Simulation summary

compound  space group  system  method  result  lab value
KSeO4  #2  +2.25% axial strain along [100] at fixed cross-section  PBEsol  elastic strain energy 0.222 meV/atom; σ (uniaxial, tension positive) 0.535 GPa  -
Sb2In2Se3Te3  #160  -  rev-vdW-DF2  formation energy per atom -0.29 eV per atom  -
rutile magnesium fluoride  -  (110) plane strained biaxially by +1%  TM  computed direct band gap 6.929 eV  unstrained MgF2 (P42/mnm): optical gap = 11.8 eV (single crystal)
Sc2IrCu  #225  -  vdW-DF3-opt1  volume 16.4 Å³ per atom  -
roquesite (copper indium sulfide)  -  under 4.5 GPa  CHGNet 0.3.0+D3(BJ) (machine-learned potential)  volume 19.8 Å³ per atom  CuInS2 (I-42d) at ambient pressure: volume = 21.04 Å³/atom (diffraction)
NaLi2AgI4  I-4  -  HSE06  computed E_gap 4.23 eV  -
CaTl2Bi2  #194  -  HSE06  bulk modulus B 29 GPa  -
TiAu2Ga  #123  -  r2SCAN  lowest ω_opt(Γ) (< 0 if imaginary) 47.80 cm^-1  -
Sr2MgSn3  #8  -  HSE06  computed E_gap 0.00 eV  -
Sc2YAlO6  #148  -  SevenNet-0 (machine-learned potential)  volume 12.1 Å³ per atom  -
In7P2As4Sb  #160  under 2 GPa  r2SCAN  ΔV/V0 -3.195 %  -
PbAg2GeO4  #23  under 16 GPa  mTASK  direction-averaged hole mass mh (harmonic mean) 0.821 m₀  -
ZrSiC2  #156  (0001) plane strained biaxially by +0.75%  r2SCAN  direction-averaged hole mass mh (harmonic mean) 0.382 m₀; elastic strain energy 1.316 meV/atom; direction-averaged in-plane stress σip (positive for tension) 2.128 GPa  -
H4NiO2F2  C2/m  -  rev-vdW-DF2  computed E_gap 1.27 eV  -
Mn4FePtNi4  #99  (001) plane strained biaxially by +0.8%  optB88-vdW  computed E_gap 0.00 eV  -
Ca4Ag4Bi3Sb  #107  -  PET-OMAD-S (machine-learned potential)  volume 25.6 Å³ per atom  -